First-principles data

HSE06 hybrid DFT predicts that monoclinic AlI3Cl6 [C2/c] has a calculated band gap E_g of 2.56 eV.
r2SCAN meta-GGA predicts that hexagonal Ti5Sn3 intermetallic [P6_3/mcm] has a calculated band gap E_g of 0.00 eV.
HSE06 hybrid DFT predicts that orthorhombic Ti3GeO8 [C222] has a calculated band gap E_g of 3.98 eV.
HSE06 hybrid DFT predicts that orthorhombic zinc indium tin oxide (ZnIn2SnO6) [Ibca] has a calculated band gap E_g of 2.60 eV.
HSE06 hybrid DFT gives alpha-MnMoO4 a calculated band gap E_g of 3.21 eV.
r2SCAN meta-GGA gives SrMoN2 [P63/mmc] a calculated band gap E_g of 0.00 eV.
DD-r²SCANH with spin-orbit coupling predicts that trigonal CsK2Sc(PO4)2 [P-3m1] has a calculated band gap E_g of 8.37 eV.
HSE06 hybrid DFT predicts that monoclinic BiMgSe2I [C2/m] has a calculated band gap E_g of 2.32 eV.
r2SCAN meta-GGA predicts that HoCuIn [P-62m] (remark: 4f levels left out) has a calculated band gap E_g of 0.00 eV.
When PtO2 (P-3m1) is measured, the band gap is 1.8 eV (nanostructure, quoted from Jin et al.). optB86b-vdW predicts that alpha-PtO2 [P-3m1] has a calculated band gap E_g of 1.32 eV.
HSE06 hybrid DFT predicts that monoclinic ordered Mg0.4Hg0.2Zn0.4Se [C2] has a calculated band gap E_g of 2.29 eV.
HSE06 hybrid DFT predicts that tetragonal AgCuMgSnTe4 [I-4] has a calculated band gap E_g of 0.87 eV.